First-principles data

## monoclinic C2H8FN4O4P (Cc), -0.5% uniaxial strain along [001]
HSE06+D3 results
average volume per atom: 9.2 Å³ per atom
experiment: unstrained C2H8FN4O4P (Cc): volume 9.40 Å³/atom (120 K, diffraction)

## Pt2NiAl3 (I-42d)
r²SCAN results
density: 8.911 g/cc
mean NN distance: 2.518 Å
lattice parameter a: 5.858 Å
c-axis length: 11.51 Å